Computed values

crystal & symmetry & case & functional & remark & calculated band gap Eg [eV] & experiment \\
\hline
CO2 & P4_2/mnm & at 4 GPa & HISS & - & 9.56 & - \\
WC-type MoP & - & sheared by +2.4% between the [11-20] and [0001] axes & DFT (PBEsol) & - & 0.00 & unstrained MoP (P-6m2): band gap = 0 eV (a metal, no gap) \\
CuBiO2 & P2_1/m & - & r2SCAN meta-GGA & doubtful & 1.04 & - \\
CuIn2AsSe2 & I-4m2 & - & r2SCAN+SOC & - & 0.00 & - \\